Crystal, Space group, Case, experiment, Theory, Remark, Result
Cu3NbS3Se, R3m, -, -, DD-r2SCANH, -, theoretical largest gap near EF 2.721 eV; theoretical occupied-unoccupied gap 2.721 eV
Zr5GeSb3, P63/mcm, "silicon-for-antimony substitution (Si_Sb), 1 out of 12", -, r2SCAN+D3(BJ)-ATM, -, mean density of states in a window of roughly ±0.4 eV centred on EF 0.432 states/eV per atom
WNbTa2S8, Pmm2, "neutral tungsten antisite on the tantalum site (W_Ta) (site 1 of 2), 24-site supercell, all Δμ = 0 relative to the elemental phases", -, MS-B86bl, doubtful: it includes the strain energy of another functional's geometry, energy of formation 0.76 eV
BiCu6O8, Fm-3m, "neutral oxygen self-interstitial (O_i), 30-site supercell, all Δμ = 0 relative to the elemental phases", -, r2SCAN+D3(BJ), -, energy of formation 0.53 eV
CuRh3, P-6m2, "neutral rhodium-site vacancy (V_Rh) (next to 12 Rh), 36-atom simulation cell", -, HISS, "doubtful: the average over energy may be far from the value at the Fermi level itself, and can even change the other way", mean density of states in a window of roughly ±0.4 eV centred on EF 0.866 states/eV per atom
PtY2Te, -, "film with its surfaces parallel to the (11-20) planes, ~12 Å thick, indexed on the ordered crystal's axes, outermost Pt replaced by Ir", -, vdW-DF-C09, -, work function Φ 3.28 eV
SiBiTe3, -, "neutral silicon antisite on the bismuth site (Si_Bi) in a sheet, 30-atom simulation cell", -, hybrid DFT (HSE06), -, electron affinity (EA) 5.02 eV
WP4, C2/c, -, -, PET-MAD-S 1.6 (machine-learned potential), -, bulk modulus B0 140 GPa
ordered Sn0.25Ge0.75Te, Pm, "neutral tin antisite on the tellurium site (Sn_Te) (site 4 of 4), 32-site supercell, all Δμ = 0 relative to the elemental phases", -, DFT (LDA), doubtful: it includes the strain energy of another functional's geometry, energy of formation 1.40 eV
V2HfSr3O9, P-3m1, "neutral oxygen-site vacancy (v_O) (next to 2 V), 30-atom simulation cell", -, HISS, -, cell spin magnetic moment 6 μ_B; largest single-site spin moment (m_max) 1.526 μ_B
LuFrSe2, R-3m, "(11-20) slab, 4.1 Å thin film", -, DFT-PBEsol, -, surface energy σ 0.32 J/m²
Ti3Ru2Sn3, P-62m, "neutral Sn-on-Ru antisite, 24-atom cell, from the pure elements", -, hybrid DFT (HSE06), doubtful: it includes the strain energy of another functional's geometry, energy of formation 2.17 eV
ZrY4N5, I4/m, -, -, optB88-vdW, -, mean density of states in a window of roughly ±0.4 eV centred on EF 0.147 states/eV per atom
ordered ReS0.5Se0.5Te, P-1, -, -, HISS, -, theoretical bandgap 1.27 eV
LuCoH3, Cmcm, -, -, DFT (r2SCAN), -, V/N 8.5 Å³/atom
SnGa6Ag, P4/mmm, "neutral gallium-site vacancy (V_Ga) (next to 2 Ag, 8 Ga and 2 Sn), 32-atom simulation cell", -, DFT (r2SCAN), -, mean density of states in a window of roughly ±0.4 eV centred on EF 0.398 states/eV per atom
HfZr2Pd4As4, P1, "neutral As vacancy (site 2 of 4), 33-atom cell, from the pure elements", -, DFT-PBEsol, -, energy of formation 3.37 eV
SrCaIn2Al2Te5Se3, P1, -, -, PET-MAD-S 1.6+D3(BJ) (machine-learned potential), -, heat of formation -1.06 eV/atom
K2RbCsOI2, I4mm, "neutral rubidium-site vacancy (V_Rb), 35-atom simulation cell", -, DFT-PBEsol, -, cell spin magnetic moment 1 μ_B; largest single-site spin moment (m_max) 0.337 μ_B
L12 Ir3U, -, "(111) slab, 6.9 Å thin film", -, DFT-PBEsol, -, mean density of states in a window of roughly ±0.2 eV centred on EF 1.366 states/eV per atom
MoO3-II, -, "phosphorus-for-molybdenum substitution (P_Mo), x_P = 25%", "undoped MoO3 (orthorhombic alpha-MoO3, Pnma): band gap = 3.2 eV", r2SCAN+rVV10, -, theoretical largest gap near EF 2.063 eV; theoretical occupied-unoccupied gap 1.018 eV
AlAuV4C2, P-6m2, "(11-20) slab, 7.2 Å thin film", -, PET-MAD-S 1.6 (machine-learned potential), -, surface energy σ 2.78 J/m²
CdCaK2Sb2, P-4m2, "tin-for-antimony substitution (Sn_Sb), 1 out of 8", -, B3PW91, doubtful, theoretical largest gap near EF 1.104 eV; theoretical occupied-unoccupied gap 1.104 eV
Al6Ni, R-3, "(11-20) slab, 11.0 Å thin film", -, DFT-PBEsol, -, mean density of states in a window of roughly ±0.2 eV centred on EF 0.372 states/eV per atom